| Formula | Symmetry | Case | Method | Remark | Result | measured |
|---|---|---|---|---|---|---|
| tetragonal PbRuO₄ | P4̄2₁m | (100) plane strained biaxially by -2% | MACE-MPA-0 (machine-learned potential) | - | mean atomic volume 12.8 Å3/atom | - |
| trigonal ScInN₂ | P3̄m1 | - | GGA-PBEsol | without LO-TO splitting | top zone-centre optical mode 622 1/cm | - |
| orthorhombic WMoO₆ | Pmm2 | - | GGA-PBE | without LO-TO splitting | top zone-centre optical mode 935 1/cm | - |
| GeSi3O8 | P3m1 | - | GGA-PBE | doubtful: it includes the strain energy of another functional's geometry | E_form -2.44 eV per atom | - |
| tetragonal HfZr₂SnS₈ | I4̄ | at 4 GPa | GGA-PBEsol | - | relative change in volume ΔV/V0 -3.615 % | - |
| Co9S8 | Fm-3m | -1% biaxial strain in the (001) plane | WC | - | DOS near EF (about ±0.4 eV) 0.402 states/eV per atom | - |
| trigonal ZrPtS₄ | P3̄m1 | - | GLLB-SC | - | average electron effective mass 0.62 m_e | - |
| Fe2O3 | R-3c | +1% uniaxial strain along [11-20] | CHGNet 0.3.0 (machine-learned potential) | - | elastic strain energy 0.463 meV atom⁻¹; uniaxial tensile stress (negative in compression) 1.411 GPa | - |
| LaCo2As2 | I4/mmm | -1.5% biaxial strain in the (001) plane | LDA | - | mean atomic volume 16.3 Å3/atom | unstrained LaCo2As2 (I4/mmm): volume 17.21 Å³/atom (298 K, diffraction) |
| monoclinic Y₂HfGeO₇ | Cm | +0.8% axial strain in the [010] direction | GGA-PBEsol | - | εs 10.1 | - |
| InAs | - | +0.75% axial strain in the [111] direction | GFN1-xTB (tight binding) | - | mean atomic volume 28.2 Å3/atom | unstrained InAs (F-43m): volume 27.79 Å³/atom (diffraction) |
| Pb4C3Ge | P-43m | - | GGA-PBE | - | mean atomic volume 22.5 Å3/atom | - |
| Sc3GaO6 | R3 | - | GGA-PBE | - | lattice parameter along the a axis 5.297 angstrom; lattice constant c 14.19 angstrom; mass density 4.343 g cm⁻³; ⟨dNN⟩ 2.029 angstrom | - |
| trigonal Ti₂VCu₃ | P3m1 | at 2 GPa | r²SCAN | - | DOS near EF (about ±0.2 eV) 0.923 states/eV per atom | - |
| rhombohedral GaAlAsSb | R3m | - | PET-MAD-S 1.6 (machine-learned potential) | - | lowest zone-center optical phonon frequency (negative if imaginary) 59.81 1/cm | - |
| rhombohedral Li₂BiSbO₆ | R3 | (0001) plane strained biaxially by +1.6% | LDA | - | average electron effective mass 0.42 m_e | - |